## hafnium zirconium niobium nitride Hf5Zr2NbN8 in Pm
DFT-r2SCAN results
density of states within about 0.4 eV of the Fermi level: 0.288 states/eV per atom

## magnesium cadmium zinc selenide MgCdZn2Se4 in Pm, Ga at the Zn position (Ga_Zn) (site 2 of 2), dopant: Ga, 25%
DFT-PBEsol results
theoretical widest gap near the Fermi level: 0.545 eV
theoretical gap between filled and empty levels: 0.000 eV

## In4AlP4Sb in I-4
DFT-PBEsol results
lowest optical phonon at the zone centre (negative if imaginary): 61.11 cm⁻¹

## titanium molybdenum nitride TiMoN2 in P-6, W at the Mo position (W_Mo) (site 1 of 3), on 1 of 9 sublattice sites
SCAN results
remark: doubtful: it includes the strain energy of another functional's geometry
substitution energy: 0.30 eV

## In4Ga2As3P3 in P1
rSCAN results
remark: doubtful: it includes the strain energy of another functional's geometry
energy of mixing from In2GaP3 and In2GaAs3 in the Imm2 structure: 9.305 meV/atom

## PdSeS(100) in Pca2_1, slab thickness = 11.6 Å
DFT-PBEsol results
remark: doubtful
density of states within about 0.2 eV of the Fermi level: 0.226 states/eV per atom

## NbCrN in P4/nmm, Mo substituting for Cr, 1 in 8
MACE-MPA-0 (machine-learned potential) results
substitution energy: 0.55 eV

## MgHgZn2S4 in P3m1, Sb substituting for S (next to 3 Hg and 1 Zn), 1 in 16
DFT-HSE06 results
theoretical gap between filled and empty levels: 0.000 eV

## B2 ZrRu, Mn at the Zr position (Mn_Zr), on 1 of 16 sublattice sites
r²SCAN+rVV10 results
substitution energy: 0.94 eV

## yttrium scandium aluminum nitride YSc4Al2N7 in Cm
SevenNet-0 (machine-learned potential) results
elastic Debye temperature: 724.3 K

## CuAgAl2Se4 in I-4, neutral Cu vacancy, 32-atom cell
PBE+D3(BJ) results
remark: doubtful
net spin moment of the cell: 0.002 μB
largest spin moment on one atom: 0.000 μB

## BaCdSbF(100) in P4/nmm, slab thickness = 9.1 Å
RPBE results
ionization energy: 2.99 eV

## CrAlO2Cl2 in Pmm2, isolated sheet, 2-layer
rev-vdW-DF2 results
mean distance to the nearest neighbour: 2.063 Å
height between the outermost atoms: 12.85 Å
mean spacing of the layers: 7.798 Å

## Hf-Cu-Sn compound Hf10CuSn7 in P-31m
DFT-PBE results
density of states within about 0.4 eV of the Fermi level: 0.602 states/eV per atom

## sodium bismuth sulfide (NaBiS2) in Fdd2, (010) facet, slab thickness = 8.8 Å
HSE06@PBE results
theoretical smallest direct gap: 1.715 eV
experiment: NaBiS2 (alloy, Fm-3m): band gap 1.4 eV (nanostructure, optical absorption)

## HfTiS4 in P2/m, sheet, 1 layer
DFT-PBE results
ionization energy: 6.02 eV

## Sn2SiGeSe4S4, isolated sheet
MACE-MPA-0 (machine-learned potential) results
formation energy: -0.31 eV/atom

## gallium scandium aluminum nitride GaSc2AlN4 in Pm
DFT-PBE results
formation energy: -1.24 eV/atom

## niobium carbide (NbC) in F-43m, (110) facet, slab thickness = 13.7 Å
revPBE results
remark: doubtful: it includes the strain energy of another functional's geometry
surface energy: 1.80 J/m2
experiment: NbC (Fm-3m): mean surface energy 2.35 J/m²

## anti-NiAs-type niobium nitride(10-10), slab thickness = 7.7 Å
DFT-PBEsol results
density of states within about 0.2 eV of the Fermi level: 0.491 states/eV per atom

## delta′-dititanium nitride(001), slab thickness = 11.1 Å
DFT-PBE results
surface energy: 1.90 J/m2

## epsilon-Hf3N2(11-20), slab thickness = 11.3 Å
PET-MAD-S 1.6 (machine-learned potential) results
surface energy: 2.57 J/m2

## Cu2SeSO8 in Amm2
HSE06+D3(BJ) results
net magnetic moment: 0.17 μB/atom

## Si3C in P-4m2, neutral interstitial Si (Si_i), supercell size: 32 atoms
BLYP results
density of states within about 0.4 eV of the Fermi level: 0.093 states/eV per atom

## InGa2As3 in R3
HSE03 results
theoretical widest gap near the Fermi level: 0.596 eV
theoretical gap between filled and empty levels: 0.596 eV

## antifluorite potassium hexachloroplatinate(111) in Fm-3m, slab thickness = 17.3 Å
MACE-MPA-0 (machine-learned potential) results
surface energy: 0.06 J/m2

## hafnium molybdenum nitride HfMoN2 in P-6m2, (11-20) facet, slab thickness = 7.3 Å
revPBE results
remark: doubtful: it includes the strain energy of another functional's geometry
surface energy: 2.03 J/m2

## orthorhombic nickel germanide(100) in Pnma, slab thickness = 8.0 Å
WC results
density of states within about 0.2 eV of the Fermi level: 0.576 states/eV per atom

## V2STe2(11-20) in P-6m2, slab thickness = 7.5 Å
DFT-PBEsol results
work function: 4.92 eV

## ZrTi3Si4 in Cmc21, neutral Si vacancy (site 2 of 3), 32-atom cell, from the pure elements
DFT-r2SCAN results
formation energy: 2.80 eV

## bismuth-I(0001), slab thickness = 15.5 Å
DFT (LDA) results
remark: doubtful
density of states within about 0.2 eV of the Fermi level: 0.116 states/eV per atom

## CoNiAl2 in P21
PET-OMat-S (machine-learned potential) results
volume: 12.2 Å³/atom